| Crystal | Space group | System | Functional | Result | lab value |
|---|---|---|---|---|---|
| ordered Ge$_{0.25}$Si$_{0.75}$ | R3m, No. 160 | silicon-site gallium (next to 4 Si), biaxially strained by +1% in the (0001) plane ({111} in cubic notation), 8.33% replaced by gallium | DFT-PBEsol | cell parameter a 3.927 angstrom; per-atom volume change ΔV/V$_{0}$ 0.365 % | - |
| MgCdZnS$_{3}$ | P3m1, No. 156 | cadmium-site gallium (site 2 of 2), 1/6 substitution | DFT-PBE | cell parameter a 4.008 angstrom; unit-cell edge length c 19.80 angstrom; per-atom volume change ΔV/V$_{0}$ -0.093 % | - |
| TaTi$_{3}$Si$_{4}$ | Pmmm, No. 47 | silicon-site arsenic (site 2 of 2), x_As = 12.5% | DFT-PBE | cell parameter a 3.597 angstrom; cell length b 4.550 angstrom; unit-cell edge length c 7.484 angstrom; average distance from the dopant site to its 12 nearest neighbors 2.830 angstrom; per-atom volume change ΔV/V$_{0}$ 1.984 % | - |
| wurtzite gallium monoarsenide | - | - | DFT-PBEsol | cell parameter a 4.010 angstrom; unit-cell edge length c 6.609 angstrom | a = 3.989, c = 6.564 Å (powder) |
| V$_{13}$Ni$_{3}$ | P4/mmm, No. 123 | - | DFT-PBEsol | cell parameter a 5.784 angstrom; unit-cell edge length c 5.915 angstrom | - |
| Re$_{2}$MoO$_{9}$ | Cmmm, No. 65 | - | DFT-PBE | cell parameter a 7.396 angstrom; cell length b 12.88 angstrom; unit-cell edge length c 3.800 angstrom | - |
| Mg3Ti2O7 | Cmc21 | - | DFT (r2SCAN) | cell parameter a 17.73 angstrom; cell length b 5.130 angstrom; unit-cell edge length c 5.310 angstrom | - |
| Be$_{2}$YN$_{2}$Br | P$\bar{6}$m2, No. 187 | bromine-site selenium, 1/4 substitution | DFT (r2SCAN) | cell parameter a 3.108 angstrom; unit-cell edge length c 8.845 angstrom; average distance from the dopant site to its 2 nearest neighbors 2.203 angstrom; per-atom volume change ΔV/V$_{0}$ -1.462 % | - |
| Sn$_{3}$Se$_{2}$S$_{4}$ | - | tin-site aluminum (site 1 of 2) in a sheet, 1/12 substitution | DFT-PBE | cell parameter a 6.429 angstrom; cell length b 11.23 angstrom; geometric thickness (center to center of the outermost atoms) 3.294 angstrom; average distance from the dopant site to its 6 nearest neighbors 2.522 angstrom; areal strain based on area per atom -1.542 % | - |
| ordered Ge$_{0.5}$Si$_{2.5}$N$_{4}$ | F$\bar{4}$3m, No. 216 | - | DFT-PBEsol | cell parameter a 7.821 angstrom | - |
| CoNiSi$_{2}$ | Pmc2$_{1}$, No. 26 | silicon-site gallium (next to 4 Co, 2 Ni and 2 Si), 1/16 substitution | DFT (r2SCAN) | cell parameter a 3.125 angstrom; cell length b 5.794 angstrom; unit-cell edge length c 5.191 angstrom; average distance from the dopant site to its 8 nearest neighbors 2.471 angstrom; per-atom volume change ΔV/V$_{0}$ 0.559 % | - |
| Ag$_{2}$Al$_{5}$ | R$\bar{3}$m, No. 166 | - | DFT-PBEsol | cell parameter a 2.885 angstrom; unit-cell edge length c 47.37 angstrom | - |